Computed values

Task: estimate the DFT-HSE06 result for Sr8Ga8O19 [Cm, No. 8].
Answer: calculated energy band gap 3.2 eV

Q: What does r2SCAN+rVV10 give for LiLa3Ti4O12 [Cm, No. 8]?
A: The calculated energy band gap is 0.0 eV.

Task: estimate the DFT-HSE06 result for CaAl2O4 [P21/m].
Answer: calculated energy band gap 6.9 eV

Q: What does HSE06+D3 give for Sb2Se2S [Pnma, No. 62]?
A: The calculated energy band gap is 1.5 eV.
In the lab, Sb2Se2S (alloy, Pnma) shows a band gap of 1.25 eV (nanostructure, optical absorption).

Task: estimate the DFT (LDA) result for Ba2CuGa [R3m, No. 160].
Answer: calculated energy band gap 0.0 eV

Task: estimate the DFT-HSE06 result for 1T-ZrSe2 [P-3m1].
Answer: calculated energy band gap 1.0 eV
Experimentally, it has a band gap of 1.18 eV.

Task: estimate the DFT-HSE06 result for Pb2Bi2O2S3 [C2/m, No. 12].
Answer: calculated energy band gap 1.6 eV

Q: What does DFT-r2SCAN give for Rb3BiO4 [R3c]?
A: The calculated energy band gap is 2.2 eV.

Task: estimate the DFT-HSE06 result for ScAl2CON [P3m1].
Answer: calculated energy band gap 3.3 eV

Task: estimate the DFT-HSE06 result for CsGaPH [P3m1, No. 156].
Answer: calculated energy band gap 2.3 eV

Task: estimate the DD-r2SCANH result for beta-Si3N4 [P63/m].
Answer: calculated energy band gap 7.0 eV
In the lab, Si3N4 (amorphous) shows a band gap of 5.0 eV (stoichiometric).

Q: What does DFT-HSE06 give for Ag2HgGeSeS3 [Pmn2_1, No. 31]?
A: The calculated energy band gap is 1.1 eV.